First-principles data

| Compound | Symmetry | Case | Functional | Remark | Theoretical E_g [eV] | observed |
|---|---|---|---|---|---|---|
| wurtzite CdTe | - | - | HISS | - | 1.95 | CdTe (P63mc): band gap = 1.47 eV (film, UV-Vis absorption) |
| Sb₂OSSe | C2/m | - | BEEF-vdW | - | 1.26 | - |
| In₂Ga₃SbAs₄ | R3m | - | HSEsol | - | 0.00 | - |
| BeZnSeTe | R3m | +1.5% axial strain in the [11̄00] direction | DFT (PBEsol) | - | 1.33 | - |
| RbAuS | Cmcm | - | DFT (PBEsol) | - | 1.81 | - |
| LaTiNO₂ | I2₁2₁2₁ | - | SCAN0 | - | 3.21 | - |
| Ga₃AlPAs₃ | R3m | +1.2% biaxial strain parallel to (112̄0) | AK13 | - | 1.62 | - |
| ordered Zr₂Ge₀.₅Si₀.₅ | I422 | -4.5% biaxial (100) strain at constant perpendicular cell length | LDA (VWN) | - | 0.00 | - |
| Ti₂WMoS₂Se₆ | Pmm2 | -2% biaxial strain parallel to (010) | HSE06+D3(BJ) | - | 0.00 | - |
| InAl₃Ga₃P₄Sb₃ | Cm | - | rMGGAC | - | 0.91 | - |
| CaMgInZn₃ | I4/mmm | - | r²SCAN+SOC | - | 0.00 | - |
| NaK3TiS4 | P-43m | - | DFT (r2SCAN) | - | 2.28 | - |
| CrGa | P213 | - | r²SCAN+rVV10 | not the ground state; doubtful | 0.00 | - |
| Nb₇W | I4/mmm | - | DFT (LDA) | - | 0.00 | - |
| Ga₄NAs₃ | Amm2 | - | PBEsol+D3(BJ) | - | 0.00 | - |
| Ga2SbSe4 | I4/m | - | hybrid DFT (HSE06) | - | 0.00 | - |
| Ni₄N | Pm3̄m | -2.4% biaxial (001) strain at constant perpendicular cell length | hybrid DFT (HSE06) | - | 0.00 | - |
| Cs₂AuAs | Cmcm | - | HISS+SOC | - | 1.52 | - |
| ordered Al₂Se₁.₅S₁.₅ | Cm | -0.5% axial strain in the [001] direction | revPBE0 | - | 3.09 | - |
| SrMgPdGe₂ | I4̄m2 | under +1.5% shear between [100] and [001] | hybrid DFT (HSE06) | - | 0.00 | - |
| CaCd₃ZnTe₅ | R3m | - | hybrid DFT (HSE06) | - | 1.74 | - |
| MgSc₂GeO₆ | R3̄ | constrained to the MgY₂GeO₆ lattice | GW (G0W0@HSE06) | - | 7.00 | - |
| 2H-WS₂ | - | -3% axial strain in the [11̄00] direction | HSE06+D3(BJ) | - | 1.60 | unstrained WS2 (P63/mmc): band gap = 1.3 eV (approximate) |
| SnSi₅ | I4̄m2 | - | GW (G0W0@HSE06) | - | 0.94 | - |
| ScPd4ZnGa2 | P4/mmm | - | PBEsol+DMFT | - | 0.00 | - |
| MgPtPdSn | F4̄3m | constrained to the MgPtPdAl lattice | SCAN+rVV10 | - | 0.00 | - |
| In₂AlGa₃N₆ | P1 | - | r²SCAN+D3(BJ) | - | 1.50 | - |
| SnPbCdO₂Cl₂ | Cm | - | DD-RSH-CAM | - | 3.52 | - |
| CsNbO₃ | P4mm | constrained to the TlNbO₃ lattice | hybrid DFT (HSE06) | - | 3.15 | - |
| Ag₄H₃F | I4/mmm | - | hybrid DFT (HSE06) | - | 0.00 | - |
| HgZn₃SeTe₂S | Pm | - | DFT (LDA) | - | 0.18 | - |
| A15 V₃Ir | - | +3% axial strain along [001] at fixed cross-section | hybrid DFT (HSE06) | - | 0.00 | unstrained V3Ir (A15, Pm-3n): band gap = 0 eV (a metal, no gap) |